Within SevenNet-l3i5 (machine-learned potential), ErSeO3Cl (space group Pnma, No. 62) is found to have a mean atomic volume of 19 Å³ per atom. Measurements on ErSeO3Cl (Pnma) find a volume of 18.20 Å³/atom (diffraction). Within r²SCAN+rVV10, the point defect Ru_Ir (next to 8 Ir and 4 Ni) in Ir3Ni4 (space group I4/mmm, No. 139) (1 in 15) is found to have an energy of substitution of 0.0 eV. A (101)-oriented surface of Sr3Co2O4Cl2 (space group I4/mmm, No. 139) (11.4 Å film) was studied in r²SCAN+rVV10 (remark: doubtful: it includes the strain energy of another functional's geometry), where its surface formation energy equals 0.9 J m-2. BaZnO2 (space group P3_121, No. 152) was studied in HSE06, where its a equals 5.887 Å, its lattice parameter c equals 6.726 Å, its volumetric mass density equals 5.791 g/cm³, its average distance from each atom to its closest neighbor equals 2.110 Å and its average distance from Ba to its 4 nearest neighbors equals 2.668 Å. Experiment gives it a = 5.927 Å (hexagonal, distorted low-quartz type). A neutral Nb vacancy (site 1 of 2) in Hf2Nb2TiC5 (space group R3m) (40-atom cell) was studied in r2SCAN, where its DOS within ~0.4 eV of E_F equals 0.269 states/eV per atom. Within r²SCAN+SOC, a (100)-oriented surface of LaRu2GeN (space group Cmcm, No. 63) (5.9 Å film) is found to have a DOS within ~0.2 eV of E_F of 0.650 states/eV per atom. Pt4Sn (space group Imma, No. 74) was studied in PET-MAD-S 1.6 (machine-learned potential), where its mean atomic volume equals 16 Å³ per atom. A (010)-oriented surface of Ir2Sn3 (space group C2/c, No. 15) (12.0 Å film) was studied in HSEsol, where its work function φ equals 4.3 eV. A 2D slab of Ga2Se3 (space group C2/m, No. 12) (2 layers) was studied in PBEsol+D3(BJ), where its calculated minimum direct energy gap equals 1.381 eV. When bulk Ga2Se3 (α, sphalerite, F-43m) is measured, the smallest direct gap is 2.1 eV. Within MACE-MPA-0 (machine-learned potential), the neutral point defect Fe_Nb in NbFeCo4 (space group F-43m, No. 216) (24-atom cell, from the pure elements) is found to have an E_f of 1.5 eV. Within PBEsol+DMFT, Mn3Fe2Si3 (space group P63/mcm) is found to have a long-time d-shell moment in the paramagnet (maximum over sites) of 2.343 Bohr magnetons and a max. d-shell μ_inst of 2.874 Bohr magnetons. The (010) surface of CaYO2Cl (space group C2/m) (7.9 Å film) was studied in r²SCAN+D3(BJ)-ATM, where its surface formation energy equals 0.9 J m-2. Within r²SCAN+rVV10, a (11-20)-oriented surface of VMo2CrN4 (space group P3m1, No. 156) (5.5 Å film) is found to have a surface formation energy of 3.1 J m-2. Within PET-OMAD-S+D3(BJ) (machine-learned potential), Au substituting for Cu in stannite Cu2HgSiTe4 (space group I-42m) (1 in 8) is found to have an energy of substitution of 0.4 eV. Within r2SCAN, the point defect Bi_Pb (site 2 of 2) in Pb2TiSnO6 (space group R3, No. 146) (1 in 8) is found to have a net spin magnetic moment per cell of 1 Bohr magnetons and a largest single-site spin moment (m_max) of 0.203 Bohr magnetons. Within LDA, Ta2NiAl3 (space group P6_3/mmc, No. 194) is found to have a DOS within ~0.4 eV of E_F of 0.460 states/eV per atom. The point defect Hg_In in Ni3AuInBi (space group P3m1, No. 156) (1 in 6) was studied in PBEsol, where its DOS within ~0.4 eV of E_F equals 0.592 states/eV per atom. Within PBEsol, a (101)-oriented surface of Co5BSi2 (space group I4/mcm, No. 140) (9.6 Å film) is found to have a DOS within ~0.2 eV of E_F of 1.000 states/eV per atom, a degree of spin polarisation around E_F of -47.65 % and a largest single-site spin moment (m_max) of 1.014 Bohr magnetons. Within HSE06, a (10-10)-oriented surface of NiSn3 (space group P6_3/m, No. 176) (12.2 Å film) is found to have a work function φ of 4.3 eV. A neutral Li interstitial in NbW3Se6Te2 (space group Pm) (24-atom cell) was studied in MS1 (remark: doubtful: the cells may differ in a second way, such as a distortion that only some of them made, so their differences needn't come from the stated change), where its DOS within ~0.4 eV of E_F equals 0.207 states/eV per atom. Pd substituting for Ge in FeGe2 (space group I4/mcm) (1 in 16) was studied in PBEsol, where its DOS within ~0.4 eV of E_F equals 0.557 states/eV per atom, its degree of spin polarisation around E_F equals -24.27 %, its net spin magnetic moment per cell equals 9.461 Bohr magnetons and its largest single-site spin moment (m_max) equals 1.340 Bohr magnetons. Within r2SCAN, Pd substituting for Ni in NiCo2Ge2 (space group P-6m2) (1 in 6) (remark: not the ground state) is found to have a DOS within ~0.4 eV of E_F of 0.678 states/eV per atom, a degree of spin polarisation around E_F of -44.98 %, a net spin magnetic moment per cell of 15.59 Bohr magnetons and a largest single-site spin moment (m_max) of 1.425 Bohr magnetons. The (10-10) surface of Mg3Y3Zn2Al (space group P-62m) (19.7 Å film) was studied in PBEsol, where its calculated band gap E_g equals 0.0 eV. The point defect Se_Te (site 1 of 6) in ScBi2SbTe6 (space group Pm, No. 6) (1 in 24) was studied in r²SCAN+D3(BJ), where its a equals 7.465 Å, its unit-cell edge length b equals 4.265 Å, its lattice parameter c equals 10.71 Å, its average bond length at the dopant site (6 nearest neighbors) equals 3.114 Å and its ΔV_atom/V_atom equals -0.648 %.